First-principles data

PBEsol gives a Se-on-Sb substitution (Se_{Sb}) in tetragonal GaSb in No. 119 (+3% biaxial strain in the (001) plane, 1/16 doping) (remark: doubtful) an energy of substitution of -0.04 eV.
PBEsol predicts that TiPd2PtSi3Ge in Pm has a volume per atom of 15.1 Å³ per atom.
PBEsol gives the (0 0 1) facet of monoclinic HfO4Ti in No. 13 (film thickness 10.1 Å) an average nearest-neighbor distance of 1.940 Å, a slab thickness d between the centres of the outermost atoms of 8.526 Å and a minimum interatomic distance of 1.884 Å.
revPBE gives a neutral Hf vacancy defect (Vac_{Hf}) (site 1 of 2) in hexagonal CHf in No. 186 (supercell of 32 atoms, under carbon-rich conditions) (remark: doubtful: it includes the strain energy of another functional's geometry) an E_f of 7.65 eV.
PBE predicts that the (1 0 0) facet of tetragonal NiP4Pb3 in No. 121 (film thickness 14.8 Å) has a computed energy gap of 0.00 eV.
SevenNet-l3i5 (machine-learned potential) predicts that rhombohedral Ge5N8Si in No. 166 has a formation energy from the elements of -0.14 eV/atom.
PET-MAD-S 1.6 (machine-learned potential) predicts that a neutral O interstitial in MoO3 in Pnna (32-atom cell, Mo-rich) has an E_f of 4.38 eV.
PET-MAD-S 1.6 (machine-learned potential) gives tetragonal InN2Sc in No. 123 a volume per atom of 12.0 Å³ per atom.
PET-OMat-S (machine-learned potential) gives monoclinic Mo4S3SeTe4 in No. 6 (remark: doubtful: it includes the strain energy of another functional's geometry) a formation energy from the elements of -0.52 eV/atom.
SCAN predicts that the (11-20) surface of Ga2AlPAs2 in P3m1 (4.0 Å film) has an IP of 5.73 eV.
PBEsol gives the (10-10) facet of hexagonal GaPtY in No. 189 (film thickness 12.6 Å) an electronic DOS in a window of about ±0.2 eV centered on the Fermi energy of 0.712 states/eV per atom.
PBEsol gives a neutral Ge vacancy defect (Vac_{Ge}) (site 2 of 7) in trigonal Ge7Si in No. 156 (supercell of 32 atoms, under silicon-rich conditions) (remark: doubtful) an E_f of 2.15 eV.
PBEsol gives the (0 1 0) facet of double perovskite La2MgO6Ti (film thickness 8.4 Å) an E_surf of 1.17 J/m².
r²SCAN gives Sb substituting for Si in Sn3SiGe4 in P3m1 (1 in 4) a computed E_LUMO − E_HOMO of 0.000 eV.
PBE predicts that the (1 1 0) facet of L10 NiPd in No. 123 (film thickness 3.8 Å) has a total magnetic moment per atom of 0.59 μB per atom.
HSEsol predicts that In2Ga2AlP5 in R3m has a computed smallest direct gap of 1.573 eV.
B3PW91 predicts that hexagonal Ga2SeTe in No. 187 has a computed energy gap of 1.16 eV. Experiment gives GaTe0.5Se0.5 (alloy, monoclinic, C2/m) a band gap of 1.8 eV (nanostructure, photoluminescence).
PBE predicts that the (110) surface of PbSnTe2 in P4/mmm (16.2 Å film) (remark: doubtful) has an E_surf of 0.05 J/m².
r²SCAN predicts that a neutral C vacancy (site 2 of 2) in C in R-3m (36-atom cell, from the pure elements) (remark: doubtful: it includes the strain energy of another functional's geometry) has an E_f of 8.01 eV.
LDA predicts that an atomically thin sheet of monoclinic Sb6Se2Te7 in No. 12 (1 layer thick) has an IP of 5.29 eV.
PBE gives P substituting for O (next to 2 Ta) in Ba2ScTaO6 in Amm2 (8.33% P) a net spin magnetisation per cell of 0.934 μ_B and a largest single-site spin moment (m_max) of 0.357 μ_B.
PBEsol+D3 gives a Sb-on-Se substitution (Sb_{Se}) (next to 1 Hg and 3 Mg) in hexagonal HgMgSe2 in No. 186 (substituted fraction x = 1/16) (remark: doubtful: the moment doesn't fit the electron count, so bands are partly filled on this k-mesh) a net spin magnetisation per cell of 0.772 μ_B and a largest single-site spin moment (m_max) of 0.372 μ_B.
PBE gives cubic MgNi in No. 221 (remark: doubtful: it includes the strain energy of another functional's geometry) a formation energy from the elements of -0.15 eV/atom.
vdW-DF-cx predicts that neutral antisite Al on the Ga sublattice (Al_{Ga}) in tetragonal AlGa2N4Sc in No. 111 (32-site supercell, all Δμ = 0 relative to the elemental phases) (remark: doubtful: it includes the strain energy of another functional's geometry) has an E_f of -1.80 eV.
r²SCAN gives Y2O3 in R-3c (remark: doubtful: it includes the strain energy of another functional's geometry) a formation energy from the elements of -3.89 eV/atom. Measurements on Y2O3 (Ia-3) find a formation enthalpy of -1905.3 kJ/mol, or -3.9494 eV/atom (298 K).
LDA gives hexagonal Co3GeSi2Ti3 in No. 174 a formation energy from the elements of -0.85 eV/atom.
LDA gives the (1 0 0) facet of tetragonal AlAs3Ga2 in No. 119 (film thickness 8.1 Å) an EA of 4.15 eV.
r²SCAN gives a (110) slab of CuO2Zn (~8 Å thick ({110} of the parent tetragonal lattice), outermost Cu replaced by Ge) a total magnetic moment per atom of 0.12 μB per atom.
PBE predicts that the (1 1 1) facet of L12 FeNi3 in No. 221 (film thickness 4.1 Å) has a WF of 4.96 eV.
HSE03 gives a (11-20) film of CdS (about 8 Å thick, with Se for the outermost S) a computed energy gap of 2.60 eV.
PBE predicts that the (1 0 0) facet of FeB-type GeZr (film thickness 14.2 Å) has an electronic DOS in a window of about ±0.2 eV centered on the Fermi energy of 0.523 states/eV per atom.
PBE predicts that a neutral Pt vacancy defect (Va_{Pt}) in cubic PtTi2V in No. 225 (32-site supercell, all Δμ = 0 relative to the elemental phases) (remark: doubtful: it includes the strain energy of another functional's geometry) has an E_f of 4.14 eV.